{"formula": "PbGeF₈", "sg": "C2/m", "xc": "r2SCAN+rVV10", "heat of formation [eV/atom]": -2.3}
{"formula": "LiAg₂Al", "sg": "P4/mmm", "xc": "MACE-MPA-0 (machine-learned potential)", "softest optical mode frequency at q = 0 (negative if unstable) [cm^-1]": 78.47}
{"formula": "MgAgP", "sg": "Pnma", "case": "+3% biaxial strain parallel to (001)", "xc": "HSE06", "remark": "doubtful: the step to a band edge, which was taken from another method's bands, may not hold here", "calculated band gap [eV]": 0.0}
{"formula": "HfSnO₄", "sg": "P4̄m2", "xc": "HSE06", "calculated band gap [eV]": 3.2}
{"formula": "GaAl₂PAs₂", "sg": "I4̄m2", "case": "+3% (001) biaxial strain, out-of-plane dimension fixed", "xc": "PET-OMAD-S (machine-learned potential)", "softest optical mode frequency at q = 0 (negative if unstable) [cm^-1]": 82.85}
{"formula": "MgZn₅O₆", "sg": "Cm", "case": "-1.6% biaxial strain parallel to (001)", "xc": "LDA", "electron effective mass [m_e]": 0.19}
{"formula": "fluorite-type cobalt disilicide", "sg": "Fm3̄m", "case": "+0.8% biaxial strain parallel to (001)", "xc": "PBEsol", "volume per atom [A^3/atom]": 13, "experimental value": "unstrained CoSi2 (Fm-3m): volume = 12.87 Å³/atom (diffraction)"}
{"formula": "KAlZr₂O₆", "sg": "Amm2", "xc": "SCAN", "remark": "doubtful", "orientationally averaged effective hole mass (harmonic average) [m_e]": 2.500}